Compound; Space group; System; Theory; Calculated VBM–CBM gap [eV]; expt.
MgCd₄O₅; I4/mmm, #139; (001) facet, 11.5 Å thick layer; GGA-PBEsol; 0.00; -
BaMnCoP2; -; (100) film, about 8 Å thick, with Cu for the outermost Mn; PBEsol+DMFT; 0.00; -
Ca₂Cu₃Zn; P6₃/mmc, #194; -; SOGGA; 0.00; -
Ti₃Ga; Pm3̄m, #221; (111) facet, 6.9 Å thick layer; HISS; 0.00; -
K2NiF4-type C2S; -; (001) facet, 5.8 Å thick layer; r²SCAN; 3.42; -
cubic Rb₃Bi; -; (110) facet, 9.5 Å thick layer; r2SCAN+SOC; 0.00; -
TiAu2Zn2; Cmcm; (110) surface, 8.2 Å film; HSEsol; 0.00; -
bcc tantalum metal; -; (001) facet, 14.8 Å thick layer; HSE; 0.00; bulk Ta (Im-3m): band gap = 0 eV (a metal, no gap)
wurtsalt ZnZrN₂; -; -; LDA; 2.06; -
Ba₂InPbP; P2₁/m, #11; (010) facet, 4.7 Å thick layer; HSE; 0.56; -
gamma-TaNO; -; (001) facet, 12.8 Å thick layer; PBE0@PBE; 3.67; bulk TaNO (C2/m): optical gap = 2.15 eV (roughly, at an unstated temperature)
Pb3SnS4; R-3m; -; HSE; 0.53; -
Y₄Zn₃Ga; R3̄m, #166; -; rVV10; 0.00; -
ScHf4Rh5; P4/mmm; (101) surface, 6.3 Å film; r²SCAN; 0.00; -
BiF2Cl; -; (001) film, about 14 Å thick (on the ordered crystal's own axes), with H for the outermost F; LDA; 1.73; -
Rh₃Si; I4/mcm, #140; -; rev-vdW-DF2; 0.00; -
InCu3Au4Sn4; C2/m; -; rev-vdW-DF2; 0.00; -
In₂PAs; Pca2₁, #29; -; HISS; 0.23; -
Pt₃Sn₄; C2/m, #12; (001) facet, 16.2 Å thick layer; HSE12s; 0.00; -
Y₅Ir₂; C2/c, #15; (001) facet, 10.6 Å thick layer; v2-sregTM; 0.00; -
Ga3Al2N2P3; Cm; (010) surface, 5.3 Å film; GGA-PBEsol; 0.72; -
Fr2KYBr6; Fm-3m; -; HSE; 5.28; -
Ca₆O₅F; C2/m, #12; (010) facet, 5.1 Å thick layer; GGA-PBEsol; 0.00; -
SrRhSn; P4/nmm, #129; (100) facet, 6.7 Å thick layer; r2SCAN+SOC; 0.00; -